Computed values

PBE0 predicts that HgMgSe₂ [P3m1, #156] (at p = 1 GPa) has a calculated min. direct gap of 1.797 eV.
r²SCAN+rVV10 predicts that a 2D sheet of Sn₃Se₅S (ε_biax = +1% in plane) (remark: doubtful) has an electron affinity of 5.22 eV.
PBE predicts that PtNi₃Ge₂Si₂ [Pm, #6] ((001)-plane biaxial strain: -1.5%) has a near-Fermi-level density of states (DOS, window half-width ≈ 0.2 eV) of 0.355 states/eV per atom, an elastic strain energy of 4.132 meV/atom and an avg. in-plane stress (+ = tension) of -3.247 GPa.
PBEsol gives MnZnSe₂ [P3m1, #156] ((112̄0)-plane biaxial strain: -0.8%) a strain along the (112̄0) plane normal of 0.904 %.
rVV10 gives Sn2BiTaO6 [Pmm2] a density of 7.069 g/cm³, an average nearest-neighbor distance ⟨dNN⟩ of 2.081 Å, a lattice parameter a of 3.924 Å, a unit-cell parameter b of 8.026 Å, a unit-cell parameter c of 5.395 Å and a mean bond length between the Sn site and its 6 nearest neighbours of 2.579 Å.
PBEsol predicts that cubic diamond (carbon) ((111)-plane biaxial strain: -0.5%) has a lowest zone-center optical phonon frequency (negative if imaginary) of 1309 1/cm, an ε∞ (isotropic average) of 5.860, a zero-frequency electronic refractive index (directional average) of 2.421 and a linear birefringence (e-ray index minus o-ray index) of 0.012. Experimentally, unstrained C (diamond, Fd-3m) has an electronic permittivity of 5.66 and a refractive index of 2.4172 (yellow light). Experimentally, unstrained C (graphite, P63/mmc) has a size of the birefringence of 0.5 (single crystal).
r2SCAN gives Sc₂AlN₃ [Immm, #71] an elastic Debye temperature θD of 936.5 K.
PBE gives Zn6HgTe7 [R3m] a calculated min. direct gap of 0.362 eV.
PBE gives InAlSb2 [P3m1] an elastic Debye temperature θD of 225.6 K.
PBE predicts that Sn₃Si₅ [P4̄3m, #215] has a formation energy per atom of 0.14 eV per atom.
LDA gives Li₂GaInO₄ [C2/m, #12] a me* of 0.36 m₀.
GLLB-SC gives Zn₄SSe₂Te [P3m1, #156] a me* of 0.14 m₀.
PBE gives Co₂CuAl₂ [I4/mmm, #139] a (ρλ)_ab of 9.437 10⁻¹⁶ Ω m² and an out-of-plane (c-axis) ρλ product of 16.71 10⁻¹⁶ Ω m².
PBEsol gives K₂Na₂OI₂ [I4/mmm, #139] (at p = 2 GPa) a calculated E_gap of 1.47 eV.
r2SCAN predicts that AlInGa2O6 [P-3m1] has a me* of 0.26 m₀.
r2SCAN gives FeB-type hafnium monosilicide [Pnma, #62] a near-Fermi-level density of states (DOS, window half-width ≈ 0.4 eV) of 0.244 states/eV per atom.
PBE+D3(BJ) gives antimony sulfobromide (SbSBr) [Pnma, #62] ((001)-plane biaxial strain: +0.75%) a calculated E_gap of 1.60 eV. Experiment gives unstrained SbSBr (Pnma) a band gap of 2.2 eV.
PET-OMat-S (machine-learned potential) gives La₂NiLiSb₄ [P4̄m2, #115] an elastic stiffness coefficient c44 of 29.77 GPa.
PBE+D3(BJ) predicts that AlB₃N₄ [Imm2, #44] (at p = 1 GPa) has a mean atomic volume of 10.0 Å^3/atom.
PBEsol gives Al₄PAs₂Sb [Pm, #6] ([001] axis strained uniaxially by +0.8%) (remark: doubtful) a reciprocal of the direction-averaged inverse hole effective mass of 0.366 m₀.
GFN1-xTB (tight binding) gives Sn₂Si₅Ge [P3m1, #156] a mean atomic volume of 24.7 Å^3/atom.
LDA gives Cu₂ZnPbS₄ [I4̄, #82] a formation energy per atom of -0.46 eV per atom.
PET-OMat-S+D3(BJ) (machine-learned potential) predicts that trigonal selenium [P3₂21, #154] ((101̄0)-plane biaxial strain: +1.6%) has an elastic strain energy of 2.078 meV/atom and an avg. in-plane stress (+ = tension) of 0.763 GPa.
PBEsol predicts that α-PbO2-type magnesium hydride (starting space group Pbcn) has an energy relative to the rutile phase of -2.13 meV/atom.
rigid-ion Morse (force field) gives ilmenite-type manganese metastannate [R3̄, #148] ((0001)-plane biaxial strain: -1.5%) a mean atomic volume of 11.9 Å^3/atom. Experiment gives unstrained MnSnO3 (R-3) a volume of 12.02 Å³/atom (diffraction).
AM05 gives Sr₂HfFeO₆ [Fm3̄m, #225] (remark: doubtful: it includes the strain energy of another functional's geometry) a formation energy per atom of -2.78 eV per atom.
PBE+rVV10L predicts that simple cubic bismuth has an elastic stiffness coefficient c44 of 4.53 GPa and a Hill-averaged Poisson ratio of 0.348. In experiments on Bi (α-As type, R-3m), the Poisson's ratio is 0.33.
GFN1-xTB (tight binding) gives Ge₅C₃ [Amm2, #38] a lowest zone-center optical phonon frequency (negative if imaginary) of -780.3 1/cm.
SevenNet-l3i5 (machine-learned potential) predicts that CsPbCl₂Br perovskite [P4/mmm, #123] has a formation energy per atom of -1.51 eV per atom.
SevenNet-0 (machine-learned potential) predicts that FeTi₂S₄ [C2/m, #12] ((001)-plane biaxial strain: +1%) has a mean atomic volume of 15.9 Å^3/atom.
MACE-MPA-0 (machine-learned potential) gives Hg₂SnSe₂Te [P3m1, #156] (at p = 1.5 GPa) a mean atomic volume of 26.3 Å^3/atom.
PBE gives Pd₃Fe [P4/mmm, #123] (remark: not the ground state) a density of 10.59 g/cm³, an average nearest-neighbor distance ⟨dNN⟩ of 2.745 Å, a lattice parameter a of 3.902 Å, a unit-cell parameter c of 3.863 Å and a mean bond length between the Pd site and its 12 nearest neighbours of 2.750 Å.